Na4CP2O7·2H2O (P-4): theory against experiment

Volume
- calculated, r2SCAN+rVV10: 11.13 Å³/atom
- experiment: 11.65 Å³/atom (diffraction)